Computed values

Compound  Space group  Case  Theory  Remark  Result  measured
ordered Sb₂S₁.₅Se₁.₅  P2₁/m, #11  -  HSE06  -  computed minimum direct band gap 1.541 eV  Sb2S1.5Se1.5 (alloy, Pnma): band gap 1.33 eV (nanostructure, optical absorption)
RbPt2S3  R-3m  -  HSE06@PBE  -  computed minimum direct band gap 2.182 eV  -
CoLuRh  Imma, #74  (001) in-plane biaxial strain of +1.5%  PBEsol  -  electronic density of states near the Fermi level (within about 0.2 eV) 1.162 states/eV per atom; spin polarisation near the Fermi level -23.51 %; maximum site-projected spin moment 0.828 μB; E_strain 4.935 meV atom⁻¹; avg. in-plane stress (+ = tension) 2.974 GPa  -
alpha-mercury(I) molybdate  -  +2.4% uniaxial strain parallel to [001]  GLLB-SC  -  effective mass of electrons 0.66 m_0  -
cubic BaPbO3  Pm-3m  -  AM05  -  electronic density of states near the Fermi level (within about 0.2 eV) 0.402 states/eV per atom  -
cubic double perovskite strontium chromium rhenium oxide  -  -  PBEsol  doubtful  lattice constant a 7.766 Å; density ρ 7.225 g/cm³; average nearest-neighbor distance 2.095 Å  a = 7.815 Å (powder, X-ray diffraction)
Cd₃SSe₂  Immm, #71  -  LDA  -  bulk modulus K 79 GPa  -
InSb (indium monoantimonide)  Immm, #71  -  PBEsol  -  formation energy from the elements -0.02 eV/atom  InSb (F-43m): formation enthalpy -30.5 kJ/mol (298.15 K)